Calculated properties

hexagonal LuFrO2 in P63/mmc by DFT (PBEsol) → volume 18 Å³ per atom
rhombohedral AlIn2Sc2N5 in R3m, at 4 GPa by DFT (PBEsol) → volume 11 Å³ per atom
tetragonal Zn3MgO4 in P-4m2 by DFT (PBEsol) → volume 12 Å³ per atom
Mo2Al in P-3m1 by HSEsol → volume 15 Å³ per atom
Ni5Ag in P4/mmm by r2SCAN meta-GGA → volume 12 Å³ per atom
rhombohedral Zn3Cd2S2Se3 in R3m by Stillinger-Weber (force field) → volume 24 Å³ per atom
rhombohedral GeNH6F in R3m by r²SCAN+D3(BJ) → volume 10 Å³ per atom
cubic PtCoGe in F-43m by r2SCAN meta-GGA → volume 15 Å³ per atom
tetragonal SrBr2 in P42/mnm by DFT (PBEsol) → volume 38 Å³ per atom; vs experiment: SrBr2 (P4/n): volume 32.22 Å³/atom (diffraction)
orthorhombic CoPSe in Pmn21 by vdW-DF-cx → volume 15 Å³ per atom
trigonal Pt2ZrS2Te4 in P3m1 by optPBE-vdW → volume 25 Å³ per atom
orthorhombic Zn4YSr in Immm by HISS → volume 23 Å³ per atom